First-principles data

With r2SCAN+D3(BJ)-ATM, we obtain for VIr2 intermetallic in I41/amd an atomic volume of 13.8 Å³/atom.
With GGA-PBEsol, we obtain for CaRu2S5O in Cm an atomic volume of 16.0 Å³/atom.
With r²SCAN, we obtain for MgLaZnIn intermetallic in F-43m an atomic volume of 24.5 Å³/atom.
Calculations on RbCuMnS2 in I-4m2 with HSE yield an atomic volume of 22.4 Å³/atom.
With GGA-PBEsol, we obtain for Sr2Pt4GeSb3 in P-4m2 an atomic volume of 22.0 Å³/atom.
With PET-OMAD-S (machine-learned potential), we obtain for CaV2Ga4 in I4/mmm an atomic volume of 15.9 Å³/atom.
With r²SCAN, we obtain for BaSr2PbO5 in P-42m an atomic volume of 19.5 Å³/atom.
Calculations on Fe5Pt4Ni intermetallic in Pmmm with EAM (force field) yield an atomic volume of 12.5 Å³/atom.
Calculations on MgCd3SeTe3 in Pm with r²SCAN yield an atomic volume of 33.1 Å³/atom.
With HSE, we obtain for calcium vanadium oxide (CaV2O5) in Cmcm an atomic volume of 14.4 Å³/atom.
Calculations on magnesium cobalt nickel nitride (MgCoNi2N) in P4/mmm with GGA-PBEsol yield an atomic volume of 10.6 Å³/atom.
With r²SCAN, we obtain for tantalum silicide (Ta3Si2) in P4/mbm an atomic volume of 15.7 Å³/atom.
With r²SCAN, we obtain for ordered Mg0.4Zn0.6Te in I-4m2 an atomic volume of 30.6 Å³/atom.
Calculations on antifluorite K2Po with GGA-PBEsol yield an atomic volume of 47.2 Å³/atom.
Calculations on AuAlClBr3 in P1 with r2SCAN+D4 yield an atomic volume of 31.5 Å³/atom.
Calculations on Nb4Mo2SiGe3 in Amm2 with r²SCAN yield an atomic volume of 16.0 Å³/atom.
With GGA-PBEsol, we obtain for nickel indium tin antimonide (Ni6In2SnSb) in P-6m2 an atomic volume of 15.2 Å³/atom.
Calculations on IrPS3Se in C2/m with MACE-MPA-0+D3(BJ) (machine-learned potential) yield an atomic volume of 20.6 Å³/atom.
Calculations on Zn2Cd3HgS4Se2 in P1 with r²SCAN yield an atomic volume of 24.5 Å³/atom.
Calculations on In4Sb4Se3S in Cm with r2SCAN+D3(BJ) yield an atomic volume of 32.7 Å³/atom.
Calculations on Y6AgAuZn4 intermetallic in I4/mmm with r2SCAN+rVV10 yield an atomic volume of 22.6 Å³/atom.
With HSE, we obtain for Pt2AgAuGa4 in Pm an atomic volume of 16.8 Å³/atom.
With GGA-PBEsol, we obtain for VNiGa2 intermetallic in P4/mmm an atomic volume of 12.8 Å³/atom.
Calculations on MnCu3In4 intermetallic in I4/mmm with GGA-PBEsol yield an atomic volume of 16.4 Å³/atom.
With r²SCAN, we obtain for BaNiSnGe2 in Fmm2 an atomic volume of 22.1 Å³/atom.
Calculations on La2FeAlO6 in I4/m with HSE (remark: not the ground state) yield an atomic volume of 11.4 Å³/atom.
Calculations on calcium magnesium boride (CaMgB8) in Pmn21 with r²SCAN yield an atomic volume of 9.4 Å³/atom.
With PET-OMat-S (machine-learned potential), we obtain for Ti4NbW3Cu4 intermetallic in I4mm an atomic volume of 15.0 Å³/atom.
Calculations on Pt2Ni intermetallic in I4/mmm with MACE-MPA-0 (machine-learned potential) yield an atomic volume of 14.2 Å³/atom.
With r²SCAN, we obtain for Ga2Al2N3P in R3m an atomic volume of 12.8 Å³/atom.
Calculations on HfTi2MoC2N2 in C2 with GGA-PBEsol yield an atomic volume of 10.3 Å³/atom.
Calculations on BaPt intermetallic in P63/mmc with r²SCAN yield an atomic volume of 30.4 Å³/atom. Experiment gives it a volume of 30.01 Å³/atom (293 K, diffraction).